Compound  Symmetry  Case  experimental value  Theory  Remark  Result
Zr₃Pd₄P₄  I4̄2m, no. 121  -  -  DFT-LDA  doubtful: it includes the strain energy of another functional's geometry  formation enthalpy -0.88 eV/atom
Sn₃C₃Si₂  P3m1, no. 156  -  -  SCAN+rVV10  -  formation enthalpy 0.79 eV/atom
Cu₂ZnSnS₄  I4̄2m, no. 121  -  Cu2ZnSnS4 (I-4): formation enthalpy -468 kJ/mol (at 298 K, by reaction calorimetry from simple sulphides)  rSCAN  doubtful: it includes the strain energy of another functional's geometry  formation enthalpy -0.58 eV/atom
BeZnGe₂As₄  I4̄, no. 82  -  -  r²SCAN+D3(BJ)  -  average electron effective mass 0.21 m₀
Ta4Cr  R-3m  -  -  DFT (PBEsol)  -  cell volume per atom 16.4 Å3/atom
W₃Ta  R3̄m, no. 166  -  -  DFT (PBEsol)  -  cell volume per atom 16.1 Å3/atom
Co₃Si  Pm3̄m, no. 221  (111)-plane biaxial strain: +0.75%  -  TPSS  -  net magnetic moment μ 0.78 μB/atom
NiRu  Pm3̄m, no. 221  same cell size and shape as NiMn  -  PBEsol+DMFT  -  largest local d moment surviving at long times in the paramagnet 0.174 μ_B; maximum equal-time d-shell moment 1.591 μ_B; quasiparticle mass enhancement factor m*/m_b 1.432
CoPbF₆  R3̄, no. 148  -  -  r2SCAN meta-GGA  -  formation enthalpy -2.18 eV/atom
ordered In₀.₅Al₀.₅P  I4̄2d, no. 122  (001)-plane biaxial strain: +1.5%  -  HSE06 hybrid DFT  without LO-TO splitting  maximum zone-center phonon frequency (no LO-TO splitting) 432 cm⁻¹
Fr2K2OI2  I4/mmm  -  -  DFT (PBEsol)  doubtful  mean electronic dielectric constant ε_∞ 3.341; static refractive index n(0) averaged over directions 1.828
L12 Fe₃Ga  Pm3̄m, no. 221  (001)-plane biaxial strain: +2%  -  PET-OMat-S (machine-learned potential)  -  E(ε) − E(0) 2.596 meV atom⁻¹; average in-plane stress (σ_xx + σ_yy)/2 (tensile > 0) 1.543 GPa
SnPtS₄  Imma, no. 74  -  -  r2SCAN meta-GGA  -  bulk modulus B_0 50 GPa
Cu₂Au₂Ag  C2/c, no. 15  (001)-plane biaxial strain: +0.75%  -  DFT (PBEsol)  -  cell volume per atom 14.9 Å3/atom
Ti₂RhPtAl₂  P6̄m2, no. 187  -  -  PET-OMat-S (machine-learned potential)  without LO-TO splitting  maximum zone-center phonon frequency (no LO-TO splitting) 328 cm⁻¹
In₄Bi₃Sb  P4̄3m, no. 215  -  -  SCAN  doubtful: it includes the strain energy of another functional's geometry  energy of mixing ΔE_mix (reference states: InSb and InBi, both in space group F4̄3m) 2.898 meV atom⁻¹
Nb2Mo4IrAl  Pm  -  -  SOGGA11  -  formation enthalpy -0.26 eV/atom
SrAg₂GaIn  Imm2, no. 44  -  -  DFT (PBEsol)  -  polycrystalline longitudinal sound velocity 3.438 km s⁻¹; v_t (polycrystal) 1.604 km s⁻¹; elastic-constant Debye temperature T_D 189.4 K
RuRhInSn  F4̄3m, no. 216  -  -  optB88-vdW  -  bulk modulus B_0 145 GPa
YScGe₂  Amm2, no. 38  -  -  MS-B86bl  doubtful: it includes the strain energy of another functional's geometry  formation enthalpy -0.89 eV/atom
A-type Y₂O₃  -  -  Y2O3 (Ia-3): highest zone-centre phonon 592 cm⁻¹ (powder, Raman)  DFT (PBEsol)  without LO-TO splitting  maximum zone-center phonon frequency (no LO-TO splitting) 504 cm⁻¹
MgIn₂Se₄  I4̄, no. 82  -  -  DFT-LDA  -  theoretical minimum direct energy gap 1.100 eV
Ca₃PBr₃  Pm3̄m, no. 221  ε = -1.5% along [001], all other strain components zero  -  r2SCAN meta-GGA  without LO-TO splitting  maximum zone-center phonon frequency (no LO-TO splitting) 250 cm⁻¹
ordered Mg₀.₅Zn₀.₅S  I4̄2d, no. 122  uniaxial strain ∥ [110]: +3%  -  DFT (PBEsol)  -  theoretical bandgap 2.56 eV